Calculated properties

tetragonal CaRbH2F in P4/mmm, +1.6% uniaxial strain along [100] by N12 (remark: without LO-TO splitting) -> ω_max(Γ) 1104 cm⁻¹
trigonal Mg3STe2 in P-3m1, -1% biaxial strain in the (10-10) plane by PET-OMAD-S+D3(BJ) (machine-learned potential) (remark: without LO-TO splitting) -> ω_max(Γ) 304 cm⁻¹
hexagonal SnAlMo4C2 in P-6m2 by DFT (PBEsol) (remark: without LO-TO splitting) -> ω_max(Γ) 608 cm⁻¹
GaSnSb in P-3m1 by r2SCAN meta-GGA (remark: without LO-TO splitting) -> ω_max(Γ) 244 cm⁻¹
trigonal ZnHg2MgTe4 in P3m1 by r2SCAN meta-GGA (remark: without LO-TO splitting) -> ω_max(Γ) 262 cm⁻¹
hexagonal InAg2Au3 in P-6m2, +0.75% shear strain between [11-20] and [0001] by r2SCAN meta-GGA (remark: without LO-TO splitting) -> ω_max(Γ) 158 cm⁻¹
tetragonal SnRhIrHf in I-4m2 by PET-OMAD-S (machine-learned potential) (remark: without LO-TO splitting) -> ω_max(Γ) 188 cm⁻¹
V4CuZn in P4/mmm by DFT (PBEsol) (remark: without LO-TO splitting) -> ω_max(Γ) 300 cm⁻¹
rhombohedral lanthanum gallium oxide in R-3c, +3.6% uniaxial strain along [1-100] by r2SCAN meta-GGA (remark: without LO-TO splitting) -> ω_max(Γ) 698 cm⁻¹
rhombohedral Al3PtLa2 in R-3m by optB88-vdW (remark: without LO-TO splitting) -> ω_max(Γ) 275 cm⁻¹
tetragonal ZnRu3Si2 in P4/mmm by PET-MAD-S 1.6 (machine-learned potential) (remark: without LO-TO splitting) -> ω_max(Γ) 394 cm⁻¹
1T-tantalum(IV) selenide, +1.6% uniaxial strain along [11-20], other dimensions held by HSE06+D3(BJ) (remark: without LO-TO splitting) -> ω_max(Γ) 285 cm⁻¹
tetragonal NbZrAs in I4/mmm, +1.6% biaxial strain in the (001) plane, other dimensions held by r2SCAN meta-GGA (remark: without LO-TO splitting) -> ω_max(Γ) 264 cm⁻¹
Y2InS in R-3m by PET-OMat-S (machine-learned potential) (remark: without LO-TO splitting) -> ω_max(Γ) 286 cm⁻¹
trigonal In8P7As in P3m1 by r2SCAN meta-GGA (remark: without LO-TO splitting) -> ω_max(Γ) 336 cm⁻¹
beta1-AlCu3, +1% biaxial strain in the (111) plane by EAM (force field) (remark: without LO-TO splitting) -> ω_max(Γ) 270 cm⁻¹
rhombohedral Bi2Te3 in R-3m, +1.5% uniaxial strain along [11-20] by SevenNet-l3i5+D3(BJ) (machine-learned potential) (remark: without LO-TO splitting) -> ω_max(Γ) 138 cm⁻¹ [lab value: unstrained Bi2Te3 (tetradymite, R-3m): highest zone-centre phonon 134 cm⁻¹ (Raman spectroscopy)]
Mg2CuSi2 in P4/mbm by PET-OMAD-S (machine-learned potential) (remark: without LO-TO splitting) -> ω_max(Γ) 385 cm⁻¹
monoclinic Sn2AgCuSc2S6 in Cm, -1% uniaxial strain along [100] by DFT (PBEsol) (remark: without LO-TO splitting) -> ω_max(Γ) 360 cm⁻¹
monoclinic La6As3P in Cm, +0.5% uniaxial strain along [100] by r2SCAN meta-GGA (remark: without LO-TO splitting) -> ω_max(Γ) 246 cm⁻¹
delafossite CuYO2 in R-3m, +1.5% shear strain between [11-20] and [1-100] by DFT (PBEsol) (remark: without LO-TO splitting) -> ω_max(Γ) 674 cm⁻¹
rhombohedral Zn2CdMg2O5 in R3m by DFT (PBEsol) (remark: without LO-TO splitting) -> ω_max(Γ) 604 cm⁻¹
orthorhombic digold trioxide in Fdd2 by DFT (PBEsol) (remark: without LO-TO splitting) -> ω_max(Γ) 618 cm⁻¹
Sr2ZnSbBi in Pmmn by PET-OMAD-S+D3(BJ) (machine-learned potential) (remark: without LO-TO splitting) -> ω_max(Γ) 213 cm⁻¹